DFT results

| Formula | Space group | Case | experiment | Method | Remark | Result |
|---|---|---|---|---|---|---|
| LaScRhSi2 | I-4m2 | - | - | PET-MAD-S 1.6 (machine-learned potential) | without LO-TO splitting | highest-frequency Γ mode without LO–TO splitting 332 cm-1 |
| Y2Hf2O7 (yttrium hafnate) | No. 12 | - | - | MACE-MPA-0 (machine-learned potential) | - | formation energy -3.67 eV/atom |
| Bi2STeBr2 | No. 156 | - | - | optPBE-vdW | - | cell volume per atom 34.1 Å3/atom |
| In2AlNSb2 | No. 156 | - | - | HSE12s | - | lowest ω_opt(Γ) (< 0 if imaginary) 32.28 cm-1 |
| LiNbO3-type ZnTiO3 | R3c | - | ZnTiO3 (R-3): band gap = 3.06 eV | DD-RSH-CAM | - | calculated direct gap E_g,dir 5.922 eV |
| ordered AlTe0.5Se0.5 | No. 5 | - | - | AM05 | doubtful: it includes the strain energy of another functional's geometry | E_mix (ref. AlTe and AlSe, both Fm-3m) 19.01 meV atom⁻¹ |
| CrSe2 | Pa-3 | on the lattice of CrS2 | - | HISS | - | net magnetization 0.69 Bohr magnetons per atom |
| Ca2BiNbO6 | No. 148 | - | - | DFT (r2SCAN) | - | formation energy -2.67 eV/atom |
| MgZn3O2S2 | No. 5 | - | - | DFT (PBEsol) | - | compression modulus 99 GPa |
| ordered Ga0.5Al0.5P | No. 115 | - | - | AM05 | - | total-energy difference E − E_R3m 1.21 meV atom⁻¹ |
| InAl4As4Sb | No. 119 | - | - | DFT (PBEsol) | without LO-TO splitting | highest-frequency Γ mode without LO–TO splitting 364 cm-1 |
| Sb2Se2Te | No. 160 | +2.4% [1-100] uniaxial strain, lateral dimensions fixed | - | r2SCAN+D3(BJ) | - | mean distance to the closest neighbouring atom 2.904 Å; distance from tellurium to the closest atom in its first coordination shell 2.970 Å; distance from Te to its farthest first-shell neighbor 2.971 Å |
| WV2TaC4 | No. 160 | - | - | PET-OMat-S (machine-learned potential) | - | formation energy -0.32 eV/atom |
| Cs3NbO2S2 | Imm2 | - | - | DFT (r2SCAN) | - | calculated direct gap E_g,dir 3.523 eV |
| GaP (gallium phosphide) | No. 36 | - | GaP (F-43m): volume = 20.24 Å³/atom (diffraction) | GFN1-xTB (tight binding) | - | cell volume per atom 22.5 Å3/atom |
| CrSi2 (chromium disilicide) | No. 70 | biaxially strained by +3% in the (001) plane, cell otherwise fixed | - | PBEsol+DMFT | - | largest long-lived d-shell local moment in the paramagnetic state 0.057 μB; largest instantaneous d-shell magnetic moment 1.856 μB; quasiparticle mass enhancement 1.152 |
| Cu3SbTe4 | No. 215 | - | - | DFT (r2SCAN) | - | cell volume per atom 27.9 Å3/atom |
| LaPdZn2Al | No. 44 | - | - | hybrid DFT (HSE06) | doubtful: it includes the strain energy of another functional's geometry | formation energy -0.62 eV/atom |
| ordered Sn0.25Si0.75O2 | No. 47 | - | - | DFT (r2SCAN) | - | density 5.139 g/cm^3; mean distance to the closest neighbouring atom 1.800 Å; a-axis length 2.808 Å; lattice constant b 6.142 Å; c-axis lattice parameter 6.201 Å; avg. NN distance at the Sn site (6 neighbors) 1.975 Å |
| ScSbO4 | No. 12 | - | - | optB88-vdW | doubtful: it includes the strain energy of another functional's geometry | formation energy -2.49 eV/atom |
| PtNi2Si4 | No. 166 | under 9 GPa | - | DFT (r2SCAN) | - | relative change in volume ΔV/V_0 -4.371 % |
| Na2CdSnS4 | No. 82 | under +1.12% shear between [110] and [001] | - | DFT (PBEsol) | without LO-TO splitting | highest-frequency Γ mode without LO–TO splitting 344 cm-1 |
| Ti2VMo2 | R-3m | - | - | DFT (PBEsol) | without LO-TO splitting | highest-frequency Γ mode without LO–TO splitting 269 cm-1 |
| CaCu2SiO4 | No. 121 | - | - | evGW0@r2SCAN | doubtful: differences from other cells or methods may come from unequal k-meshes, smearings or other settings | calculated direct gap E_g,dir 2.270 eV |